Crystal & Space group & System & Theory & Remark & Calculated bandgap [eV] & experimental value \\
\hline
Cr2FeRuN & No. 123 & +2% equibiaxial strain in (110) & PBEsol & - & 0.0 & - \\
zinc-blende BP & F-43m & - & GW (G₀W₀@PBE) & - & 2.0 & band gap = 2.0 eV (adamantine, 300 K) \\
PtNiSi2 & No. 6 & - & SCAN & - & 0.0 & - \\
KBiF6 & No. 132 & pressurized to 4 GPa & PBEsol & - & 3.0 & - \\
PbTiO3 & No. 221 & pressurized to 8 GPa & PBE & - & 1.5 & - \\
V2TaMoSi4 & No. 25 & - & AM05 & - & 0.0 & - \\
CdZnO2 & No. 156 & - & HSE06+D3(BJ) & - & 1.5 & - \\
BaAl2HfO6 & No. 155 & pressurized to 4 GPa & PBEsol & - & 3.2 & - \\
Na6PBi & No. 187 & - & HSEsol & - & 0.3 & - \\
Ni4AgAuSn2 & No. 123 & (001) biaxial strain, ε∥ = +1.5%, ε⊥ = 0 & PBE & - & 0.0 & - \\
SnSi7 & No. 215 & using the GeSi7 cell parameters & rSCAN & - & 0.3 & - \\
In2MnSnTe4 & No. 121 & - & HSE03 & - & 0.0 & - \\
CoMgCr4O8 & No. 216 & - & HSE03 & not the ground state & 3.8 & - \\
Hf3SnO8 & No. 121 & - & HSE06@PBE & - & 5.4 & - \\
Ga3N2As & No. 44 & +2.25% shear, axes [100] and [010] & r2SCAN+D3(BJ) & - & 0.0 & - \\
PbCl2 & Cmce & - & GW (G₀W₀@PBE) & - & 4.5 & PbCl2 (orthorhombic, Pnma): band gap = 4.88 eV (298 K) \\
BaCaTi2O6 & No. 225 & +0.75% equibiaxial strain in (111) & PBE0 & - & 3.9 & - \\
Si3GeSn2 & No. 119 & - & HSE06@PBE & - & 0.8 & - \\
TiO2 & No. 154 & using the GeO2 cell parameters & PBEsol & - & 3.4 & unstrained TiO2 (phase not stated): band gap = 3.05 eV (at T above 800 K) \\
FeMn3Te4 & C2/m & - & optB88-vdW & - & 0.0 & - \\
La2Ni4Zn3Ge3 & No. 191 & - & AM05 & - & 0.0 & - \\
SiO2 & P6222 & +2% biaxial strain in the (11-20) plane, other dimensions held & HSE06@PBE & - & 7.3 & unstrained SiO2 (phase not stated): band gap = 9.0 eV (300 K) \\
RuAs2 & No. 58 & using the RuP2 cell parameters & PBE & - & 0.3 & unstrained RuAs2 (Pnnm): band gap = 0.69 eV (powder, temperature-dependent resistivity) \\
h-BN & No. 194 & -1.6% [1-100] uniaxial strain & HSEsol & doubtful: the cell may not be fully relaxed & 4.8 & unstrained BN (hexagonal, P63/mmc): band gap = 5.9 eV \\